DFT results

Crystal, Symmetry, System, Method, Remark, Result, experiment
WBa₂O₅, No. 62, +3.6% uniaxial strain along [100], r²SCAN, -, elastic strain energy 5.364 meV/atom; uniaxial stress (tension positive) 2.647 GPa, -
Pd₂Ca₃, No. 71, -, HISS, doubtful: it relaxed to a cell whose proportions differ from the given one's by over 8%, "near-Fermi-level density of states (DOS, window half-width ≈ 0.2 eV) 0.424 states/eV per atom", -
Mg₂FeH₆ (magnesium iron hydride), No. 225, -, r²SCAN, doubtful, hole effective mass (harmonic mean over directions) 6.734 m_0, -
Ba4SiGeO4Se4, Pm, -, PBEsol, -, lowest zone-center optical phonon frequency (negative if imaginary) 45.98 cm⁻¹; average electronic part of the relative permittivity 4.990; directionally averaged long-wavelength refractive index 2.234, -
GaNaCs₂Cl₆, No. 225, -, PET-OMAD-S (machine-learned potential), -, volume 27.1 A^3/atom, -
Rb2Cu2HfS4, C222, +1.5% uniaxial strain along [001], r2SCAN+SOC, -, volume 24.4 A^3/atom, -
anti-rutile dititanium nitride, -, -, OFR2, -, volume 12.2 A^3/atom, volume 12.37 Å³/atom (diffraction)
Al₃Ag, No. 13, -, PET-OMat-S (machine-learned potential), -, formation enthalpy 0.00 eV atom⁻¹, -
GeSe, R-3m, -, vdW-DF3-opt2, without LO-TO splitting, maximum zone-center phonon frequency (no LO-TO splitting) 247 cm⁻¹, "GeSe (gamma, hexagonal layered, P63mc): highest zone-centre phonon 269 cm⁻¹ (Raman spectroscopy)"
SrLi₂I₄, No. 12, -, LC-ωPBE, -, bulk modulus 11 GPa, -
MgSc2SnO6, R3, -, r²SCAN, -, volume 11.5 A^3/atom, -
TiSiC₂, No. 160, -, RPA@r2SCAN, -, formation enthalpy -0.10 eV atom⁻¹, -
TlMgRbF₄, No. 107, -1.2% biaxial strain in the (001) plane, SCAN+rVV10, -, calculated min. direct gap 4.477 eV, -
AlSBr, No. 31, -, r2SCAN+D3(BJ), -, volume 25.7 A^3/atom, -
BiLu₃Sb₂O₆, No. 12, -, r²SCAN, -, highest Γ-point phonon frequency of the simulation cell 572.2 cm⁻¹, -
CuPdRb₂F₆, No. 225, -, r2SCAN+rVV10, "doubtful: the cells may be in different spin or electronic states, so their differences needn't come from the stated change", "near-Fermi-level density of states (DOS, window half-width ≈ 0.2 eV) 0.239 states/eV per atom", -